## Li2SnGeSe3S [Cm], -1.6% biaxial strain in the (100) plane
PBEsol results
remark: without LO-TO splitting
ω_max(Γ): 395 cm-1

## MgHe₂TiF₆ [Fm3̄m]
LDA results
formation energy from the elements: -2.97 eV per atom

## Pt5Se6Te4 [P3m1]
optB88-vdW results
near-Fermi-level density of states (DOS, window half-width ≈ 0.4 eV): 0.338 states/eV per atom

## GaAl2Sb3 [Cmc21]
PBEsol results
formation energy from the elements: -0.11 eV per atom

## In₂Al₃P₄Sb [R3m]
PBEsol results
volume: 24.0 Å³ per atom

## ZrS₂Br₂ [C2/m], +2% biaxial strain in the (001) plane
rVV10 results
softest optical mode frequency at q = 0 (negative if unstable): 56.59 cm-1

## LiHfPtIn [F4̄3m]
r2SCAN results
volume: 16.9 Å³ per atom

## GaAlB2N4 [Pm]
PBEsol results
bulk modulus B_0: 264 GPa

## Ta₂AuAl [Cmm2]
PBEsol results
isotropic Poisson ratio (VRH): 0.392
speed of sound (longitudinal, polycrystalline): 4.056 km s⁻¹
shear sound speed (polycrystalline): 1.708 km s⁻¹
Debye temperature derived from elastic moduli: 224.7 K

## Mg₂Cd₂Te₃S [Cm]
r2SCAN results
ε_∞ (isotropic average): 5.835
isotropically averaged refractive index n(λ → ∞): 2.416

## AgAuSn [R-3m]
PBEsol results
remark: without LO-TO splitting
ω_max(Γ): 180 cm-1

## Heusler alloy TiRu₂Ge, +1.8% shear strain between [110] and [001]
PET-MAD-S 1.6 (machine-learned potential) results
softest optical mode frequency at q = 0 (negative if unstable): 188.8 cm-1

## CaO₃ [Aea2], +0.5% biaxial strain in the (001) plane
SevenNet-0 (machine-learned potential) results
ΔE vs. the undeformed cell: 0.185 meV per atom
average in-plane stress (tensile positive): 0.457 GPa

## SrY₂P [R3̄m]
PBEsol results
Debye temperature derived from elastic moduli: 209.0 K

## YInO3 [P63cm]
r2SCAN results
volume: 14.0 Å³ per atom
measured: volume = 13.86 Å³/atom (diffraction)

## Tl3NbO4 [Imm2]
GAM results
ε_∞ (isotropic average): 4.908
isotropically averaged refractive index n(λ → ∞): 2.215